| Crystal | Symmetry | System | Method | Remark | Atomic volume [A^3/atom] | experiment |
|---|---|---|---|---|---|---|
| tetragonal Pt$_2$AuCu | P4/mmm | - | PET-OMat-S (machine-learned potential) | - | 15.4 | - |
| rhombohedral HgAl$_4$Sb$_4$S | R3m | - | r²SCAN | - | 28.8 | - |
| monoclinic Ta$_3$NbAsP$_3$ | Cm | - | r²SCAN | - | 16.2 | - |
| orthorhombic Ca$_2$Al$_2$In | Immm | - | r²SCAN | - | 25.9 | - |
| trigonal InAl$_3$SbAs$_3$ | P3m1 | +3% biaxial strain in the (10-10) plane | GGA-PBEsol | - | 26.6 | - |
| Zn2Zr3O8 | C2/m | - | rigid-ion Morse (force field) | - | 13.0 | - |
| monoclinic FeGa$_2$S$_4$ (iron thiogallate) | C2/m | - | rVV10 | - | 19.3 | FeGa2S4 (P-3m1): volume = 19.91 Å³/atom (diffraction) |
| hexagonal Hf$_2$Nb$_2$Al$_3$ | P6/mmm | - | mBEEF | - | 17.5 | - |
| tetragonal Mg$_6$GaAl | P4/mmm | - | r²SCAN | - | 20.4 | - |
| AsTe2 | P21 | - | r2SCAN+D3(BJ) | - | 30.5 | - |
| hexagonal BaCdGa | P6$_3$/mmc | - | r²SCAN | - | 30.7 | - |
| rhombohedral AlBAs$_2$ | R3m | - | CHGNet 0.3.0 (machine-learned potential) | - | 18.1 | - |
| hcp iron | P6$_3$/mmc | - | GGA-PBEsol | - | 9.8 | Fe (Im-3m): volume = 11.73 Å³/atom (diffraction) |
| spinel CdAl2O4 | Fd-3m | - | BEEF-vdW | - | 10.9 | - |
| monoclinic Zn$_3$SiGe$_2$P$_6$ | C2 | - | PET-MAD-S 1.6+D3(BJ) (machine-learned potential) | - | 19.3 | - |
| triclinic MgGa$_2$S$_3$Te | P1 | - | GGA-PBEsol | - | 24.2 | - |
| orthorhombic Pt$_2$Pd$_2$Mg | Immm | - | GGA-PBEsol | doubtful: it relaxed to a cell whose proportions differ from the given one's by over 8% | 14.9 | - |
| TaSnSe4 | P2/m | - | r2SCAN+D3(BJ) | - | 25.1 | - |
| cubic VRuAgZn | F$\bar{4}$3m | - | MACE-MPA-0 (machine-learned potential) | - | 14.5 | - |
| cubic Nb$_4$Rh$_4$Bi$_3$Sb | P$\bar{4}$3m | - | MACE-MPA-0 (machine-learned potential) | - | 21.0 | - |
| rock salt tantalum carbide | - | +0.8% biaxial strain in the (110) plane | HSE06 | - | 11.1 | unstrained TaC (Fm-3m): volume = 11.04 Å³/atom (diffraction) |
| rhombohedral Pb$_2$ZrNbO$_6$ | R3m | - | r²SCAN | - | 14.1 | - |
| Ti2CoP | Amm2 | - | r²SCAN | - | 13.7 | - |
| Ag2PbSeTe2 | Cmc21 | - | mBEEF | - | 32.7 | - |